mercury telluride (HgTe) in P3221, trigonal
functional: PET-OMAD-S (machine-learned potential)
bulk modulus: 32 GPa
experiment: HgTe (F-43m): bulk modulus = 42.3 GPa

Ca2MgSbAs in Cmc21, orthorhombic
functional: DFT (r2SCAN)
bulk modulus: 43 GPa

VW2MoSi8 in Pmmm
functional: DFT (PBEsol)
bulk modulus: 217 GPa

CsScS2 in R-3m
functional: PET-OMat-S (machine-learned potential)
bulk modulus: 46 GPa

barium strontium magnesium sulfide (Ba2SrMgS4) in Cmmm, orthorhombic
functional: DFT (PBEsol)
bulk modulus: 47 GPa

ordered Al0.5In0.5VO4 in C2/m, monoclinic
functional: DFT (r2SCAN)
bulk modulus: 105 GPa

Cd5OTe4 in I-4m2, tetragonal
functional: DFT (PBEsol)
bulk modulus: 49 GPa

defect chalcopyrite ZnAl2Se4
functional: DFT (PBEsol)
bulk modulus: 43 GPa
experiment: bulk modulus = 43.7 GPa (defect chalcopyrite, second-order Birch-Murnaghan fit, high-pressure X-ray diffraction)